Al5Ta3 (space group Pmmm, No. 47); PBEsol; Debye temperature from elastic constants: 390.8 K
PtZrS4 (space group P2/m, No. 10); vdW-DF-C09; average electron effective mass: 0.43 mₑ
PtMoS4 (space group P-3m1, No. 164); PBE; density of states N(E) averaged over approximately EF ± 0.4 eV: 0.349 states/eV per atom
Pb5S4Se (space group I4/mmm, No. 139); rSCAN; V/N: 27.0 Å3/atom
MnCoB2 (space group Pmn21), +2.4% uniaxial strain along [001], other dimensions held; PBE; mean nearest-neighbour distance: 1.978 Å; minimum distance from B to its nearest neighbors: 1.824 Å; longest B bond length in the first coordination shell: 1.824 Å
marcasite-type OsP2, +2% uniaxial strain along [100]; HSE06; theoretical bandgap energy: 1.46 eV [experiment: unstrained OsP2 (Pnnm): band gap 1.2 eV (powder, 300 K, optical reflectance)]
SnHfCa2O6 (space group I4/m, No. 87); PBE; V/N: 13.1 Å3/atom
BC2N (space group P2221, No. 17), -2.4% biaxial strain in the (010) plane, other dimensions held; PBE; lowest q = 0 optical phonon frequency ν_opt (minus sign if imaginary): 699.8 1/cm; relative permittivity εr (electronic contribution, averaged over directions): 5.574
SiSn (space group Pmma, No. 51), -0.75% biaxial strain in the (001) plane; PET-MAD-S 1.6 (machine-learned potential); lowest q = 0 optical phonon frequency ν_opt (minus sign if imaginary): 77.45 1/cm
WTiS2Te2 (space group P-6m2); optB88-vdW; E_form: -0.66 eV/atom
Ti2WZrC4 (space group R-3m, No. 166), +3% biaxial strain in the (0001) plane; MACE-MPA-0 (machine-learned potential); V/N: 11.4 Å3/atom
BiAgPI (space group R3m, No. 160); LDA; E_form: -0.12 eV/atom
HgZnS2 (space group P3m1), at 3 GPa; PBE; average electron effective mass: 0.07 mₑ
PdAu (space group R-3m), +0.8% biaxial strain in the (0001) plane; EAM (force field); strain energy per atom: 1.332 meV/atom; average in-plane stress (tensile positive): 1.653 GPa
wurtzite GaAs (space group P63mc); PBEsol (remark: doubtful); D_calc: 5.300 g/cm^3 [experiment: GaAs (F-43m): density 5.32 g/cm³ (semi-insulating)]
Zr2HfBa3O9 (space group Amm2, No. 38), on the lattice of Ba3HfTi2O9; PBEsol (remark: doubtful); directionally averaged hole effective mass (harmonic mean): 0.598 mₑ
InAg (space group P-6m2, No. 187); r²SCAN; V/N: 20.6 Å3/atom
Fe17Tb2C3 (space group R-3m, No. 166); PBE; E_form: -0.08 eV/atom
Ga2TeSe, 2D sheet; HSE06@PBE; theoretical bandgap energy: 1.84 eV
VHfCs2Br6 (space group P-3m1, No. 164); r²SCAN; density of states N(E) averaged over approximately EF ± 0.2 eV: 0.367 states/eV per atom; spin polarization near the Fermi level: -99.86 %; maximum atom-resolved spin moment: 2.084 μ_B
Zn3S2Se (space group P3m1, No. 156); PBE; lattice parameter a: 3.919 Å; cell length c: 9.607 Å; D_calc: 4.409 g/cm^3; mean nearest-neighbour distance: 2.375 Å; minimum distance from Se to its nearest neighbors: 2.440 Å; longest Se bond length in the first coordination shell: 2.481 Å
VWTiC2 (space group R3m, No. 160), +3.6% biaxial strain in the (0001) plane; PET-MAD-S 1.6 (machine-learned potential); V/N: 11.6 Å3/atom
In3ScBi2Sb2Te12, 2D sheet, +3% biaxial strain in its plane; RPBE; theoretical smallest direct gap: 0.313 eV
Ag2RhMn (space group Fm-3m, No. 225), at 3 GPa; PBE (remark: doubtful); V/N: 15.9 Å3/atom